Ge7S3Se4 [R3m], R3m order with 14% unlike pairs
functional: DFT-PBEsol
mean atomic volume: 20.8 A^3/atom

monoclinic SnTiMoTe$_6$ [Cm], ε$_{biax}$ = -0.5% in the (001) plane
functional: rev-vdW-DF2
mean atomic volume: 27.2 A^3/atom

trigonal PbHfNSb [P3m1]
functional: DFT-PBE
mean atomic volume: 23.9 A^3/atom

rhombohedral Bi$_2$SeTe$_2$ [R3m]
functional: GFN1-xTB (tight binding)
mean atomic volume: 28.8 A^3/atom

monoclinic NaSbSe$_2$ [P2/c]
functional: DFT-PBE
mean atomic volume: 28.1 A^3/atom

6H-SiC [P6$_3$mc], initial space group P63mc, form 1
functional: DFT (LDA)
mean atomic volume: 10.1 A^3/atom
experimental value: volume = 10.36 Å³/atom (6-layer polytype, diffraction)

trigonal CuVS$_2$ [P-3m1]
functional: PET-OMat-S (machine-learned potential)
remark: not the ground state
mean atomic volume: 15.1 A^3/atom

orthorhombic NbTiO$_4$ [Pmn2$_1$]
functional: DFT-PBE
mean atomic volume: 11.3 A^3/atom

Al4As3Sb [Cm]
functional: PET-OMAD-S (machine-learned potential)
mean atomic volume: 24.3 A^3/atom

tetragonal ZnO [P4/nmm]
functional: vdW-DF2
mean atomic volume: 14.6 A^3/atom
experimental value: ZnO (P63mc): volume = 11.80 Å³/atom (diffraction)

monoclinic AlAg [C2/m], ε$_{biax}$ = -0.5% in the (100) plane
functional: PBE+D4
mean atomic volume: 16.3 A^3/atom
experimental value: unstrained AlAg (R-3m): volume = 17.18 Å³/atom (diffraction)

orthorhombic PtSi [Pnma], +2% uniaxial strain along [010]
functional: DFT-PBEsol
mean atomic volume: 15.0 A^3/atom
experimental value: unstrained PtSi (Pnma): volume = 14.79 Å³/atom (diffraction)

orthorhombic B$_4$N$_3$P [Pmm2], [010] axis strained uniaxially by +1.2%
functional: GFN1-xTB (tight binding)
mean atomic volume: 7.4 A^3/atom

HfZr3O8 [P4/mmm]
functional: DFT-PBEsol
mean atomic volume: 10.8 A^3/atom

trigonal ordered SnSe$_{1.5}$Te$_{0.5}$ [P3m1]
functional: r²SCAN+D3(BJ)
mean atomic volume: 26.9 A^3/atom

monoclinic AuSbS$_2$ [C2/m], 1 GPa
functional: DFT-PBE
mean atomic volume: 21.6 A^3/atom